First-principles data

Crystal, Space group, System, Method, Remark, Result, experiment
monoclinic Sn3AlAg2Ca2, Cm, P = 0.5 GPa, hybrid DFT (HSE06), -, volume 23.9 Å³ per atom, -
rhombohedral BeHgS2, R3m, -, DFT-PBEsol, doubtful, static dielectric constant 14.2, -
hexagonal MoWMg2N4, P-6m2, -, DFT (r2SCAN), -, density 8.246 g/cm3; average nearest-neighbor distance 2.130 Å; length of lattice vector a 2.912 Å; average Mg-site bond length (6 nearest neighbors) 2.148 Å, -
triclinic C12H8Br2AgN4, P-1, -, HSE06+D3(BJ), doubtful: it includes the strain energy of another functional's geometry, E_form 0.07 eV atom⁻¹, -
hexagonal InBi (indium monobismuthide), P-6m2, "uniaxially strained by +2% along [0001], zero transverse strain", TM, doubtful: it relaxed to a cell whose proportions differ from the given one's by over 8%, DOS within ~0.2 eV of E_F 0.536 states/eV per atom; average electron speed at the Fermi level 10.68 10⁵ m/s; E_strained − E_unstrained 2.372 meV atom⁻¹; stress along the uniaxial loading direction (positive for tension) 1.297 GPa, -
tetragonal Sn4ZnMn3La2, P-4m2, -, PBEsol+DMFT, not the ground state, largest long-lived d-shell local moment in the paramagnetic state 3.431 μ_B; largest instantaneous d-electron local moment 3.591 μ_B, -
hexagonal zirconium(II) oxide, -, biaxially strained by +1% in the (0001) plane, BLYP, -, volume 13.8 Å³ per atom, unstrained ZrO (Fm-3m): volume = 12.33 Å³/atom (diffraction)
tetragonal NaCsBr2, P4/nmm, biaxially strained by -1.5% in the (001) plane, mTASK, doubtful, harmonic average of the effective mass of holes over crystal directions 1.445 m₀, -
rhombohedral ZnBe2Mg2Te5, R3m, P = 0.5 GPa, DFT (r2SCAN), -, volume 22.8 Å³ per atom, -
orthorhombic InS (indium(II) sulfide), Pnnm, -, DFT (r2SCAN), -, largest S–ligand distance in the first coordination shell 2.559 Å, -
orthorhombic In4NAs3, Pmm2, "+1.5% (001) biaxial strain, out-of-plane dimension fixed", hybrid DFT (HSE06), -, DOS within ~0.2 eV of E_F 0.015 states/eV per atom, -
hcp elemental iron, -, -, mBEEF, -, calculated bandgap energy 0.00 eV, "Fe (Im-3m): band gap = 0 eV (a metal, no gap)"
tetragonal CdCu2GeTe4, I-42m, +1% [001] uniaxial strain, DFT-PBEsol, -, E_strained − E_unstrained 0.300 meV atom⁻¹; stress along the uniaxial loading direction (positive for tension) 0.370 GPa, -
orthorhombic RhCaSe3, Cmcm, biaxially strained by +2% in the (001) plane, DFT-PBEsol, -, volume 20.7 Å³ per atom, -
Sc2CuGeO5, P3m1, -, r²SCAN+rVV10, -, DOS within ~0.2 eV of E_F 0.264 states/eV per atom; spin polarization near the Fermi level -53.74 %; largest on-site spin moment 0.401 μ_B, -
trigonal U2SbN2, P-3m1, -, SevenNet-0 (machine-learned potential), -, incompressibility 100 GPa, -
orthorhombic GaInO3, Cmc21, -, HSE06+D3, -, density 6.071 g/cm3; average nearest-neighbor distance 1.905 Å; length of lattice vector a 3.249 Å; lattice parameter b 15.19 Å; cell length c 5.156 Å; avg. 1NN shell distance (O site) 2.005 Å, -
trigonal ZrP2O6H2, P-3m1, -, r²SCAN+D3(BJ), -, Voigt–Reuss–Hill shear modulus 28.48 GPa; modulus of elasticity (Hill average) 70.69 GPa; elastic stiffness coefficient c11 189.7 GPa; elastic stiffness coefficient c12 59.62 GPa; elastic stiffness coefficient c13 20.27 GPa, -
trigonal Al2Fe3Si, P-3m1, biaxially strained by -1% in the (0001) plane, DFT-PBEsol, -, volume 10.8 Å³ per atom, -
orthorhombic AgTeS2, Pmn21, P = 1 GPa, vdW-DF-C09, -, DOS within ~0.2 eV of E_F 0.222 states/eV per atom, -
trigonal W4Mo5, P-3m1, -, DFT-PBEsol, -, volume 15.5 Å³ per atom, -
monoclinic VTa2ZrS8, P2/m, -, r²SCAN+rVV10, -, net magnetic moment μ 0.17 μB/atom, -
trigonal Sn4InNi2Au, P-3m1, biaxially strained by -1% in the (11-20) plane, optB88-vdW, -, DOS within ~0.2 eV of E_F 0.417 states/eV per atom, -
monoclinic Sn2Cu2AgAu2, C2/m, -, PET-OMAD-S (machine-learned potential), without LO-TO splitting, highest-frequency Γ mode without LO–TO splitting 190 1/cm, -